We ran PBEsol+SOC on U3Sb4 (I-43d) (+2.4% biaxial strain in the (111) plane) and found that its largest spin moment on one atom is 1.671 μB and its largest orbital moment on one atom, in size is 2.684 μB. When unstrained U3Sb4 (Th3P4 type, I-43d) is measured, the ordered moment is 2.36 μB (for U, U5-6 sites, net moment along [001]). When HfTaSeTe3 (Pm) (+2% biaxial strain in the (001) plane, other dimensions held) is calculated with r2SCAN, the density of states within about 0.2 eV of the Fermi level is 0.456 states/eV per atom. When Lu2Pb2O7 (Fd-3m, #227) (at 4 GPa) is calculated with r2SCAN, the calculated smallest direct gap is 1.456 eV. We ran PET-OMAD-S (machine-learned potential) on nickel diselenide (C2/m, #12) and found that its volume is 17.2 Å³/atom. In the lab, NiSe2 (Pa-3) shows a volume of 17.67 Å³/atom (diffraction). We ran r2SCAN on Ti3VPt2Si3 (P3m1, #156) and found that its energy of formation is -0.23 eV/atom. When Ta6C3N (R3, #146) is calculated with PET-MAD-S 1.6 (machine-learned potential), the shear modulus (Hill average) is 103.8 GPa, the Young's modulus (Hill average) is 271.4 GPa, the elastic constant C11 is 354.9 GPa, the elastic constant C12 is 154.7 GPa, the elastic constant C13 is 183.2 GPa and the elastic constant C33 is 363.1 GPa. When Y2Pt3PdSn2 (P3m1) is calculated with r2SCAN, the density of states within about 0.2 eV of the Fermi level is 0.419 states/eV per atom, the shear modulus (Hill average) is 53.81 GPa, the Young's modulus (Hill average) is 142.4 GPa, the elastic constant C11 is 224.9 GPa, the elastic constant C12 is 116.9 GPa and the elastic constant C13 is 87.39 GPa. When Mg2Sc6O (Fm-3m, #225) (biaxially strained by -1.5% in the (110) plane) is calculated with revTPSS, the calculated band gap is 0.00 eV. We ran CHGNet 0.3.0 (machine-learned potential) on SnCdTeSe (P4/mmm, #123) (at 1 GPa) and found that its volume is 28.3 Å³/atom. We ran r2SCAN on BaHgAsF (P4/nmm, #129) and found that its volume is 23.4 Å³/atom. When Cd2FeHgTe4 (Pmm2) is calculated with HSE06, the net moment is 0.00 μB/atom. When YTi2N3 (I4/mmm, #139) is calculated with SCAN (remark: doubtful: the average over energy may be far from the value at the Fermi level itself, and can even change the other way), the density of states within about 0.2 eV of the Fermi level is 0.400 states/eV per atom. When TiV2SSe5 (P3m1, #156) is calculated with r2SCAN+SOC, the density of states within about 0.2 eV of the Fermi level is 0.441 states/eV per atom, the largest spin moment on one atom is 1.343 μB and the largest orbital moment on one atom, in size is 0.025 μB. We ran HSE06 on La3Ta2N5O2 (I4/mmm, #139) and found that its calculated band gap is 1.26 eV. We ran PBEsol+DMFT on MnAu2Ag6 (P-1, #2) (-1% [100] uniaxial strain) and found that its largest lasting moment of a d shell in the paramagnet is 3.825 μB and its largest instantaneous moment of a d shell is 3.901 μB. We ran r2SCAN on Nb2MoGe2Si4 (C2, #5) (at 6 GPa) and found that its density of states within about 0.2 eV of the Fermi level is 0.310 states/eV per atom.